DFT results

| Crystal | Space group | System | lab value | Theory | Calculated bandgap [eV] |
|---|---|---|---|---|---|
| Tl$_{2}$GeF$_{6}$ | No. 225 | - | - | GGA-PBEsol | 4.63 |
| TaRh2Al | I4/mmm | (100) surface, 4.0 Å film | - | r²SCAN | 0.00 |
| Mn$_{2}$FeAl$_{3}$ | No. 123 | (110) surface plane, 4.0 Å thick layer | - | PBEsol+DMFT | 0.00 |
| Zn$_{2}$Hg$_{2}$SSe$_{3}$ | No. 8 | - | - | HSE | 0.69 |
| Nb$_{4}$V$_{2}$C$_{3}$ | No. 157 | - | - | HSE | 0.00 |
| alpha-ZrNCl | Pmmn | - | ZrNCl (R-3m): band gap 2.5 eV | HSE06+D3(BJ) | 2.92 |
| KAgF$_{6}$ | No. 166 | (11-20) surface plane, 7.7 Å thick layer | - | GW (G0W0@r2SCAN) | 6.32 |
| TaRu$_{3}$ | No. 166 | (0001) surface plane, 15.4 Å thick layer | - | r²SCAN | 0.00 |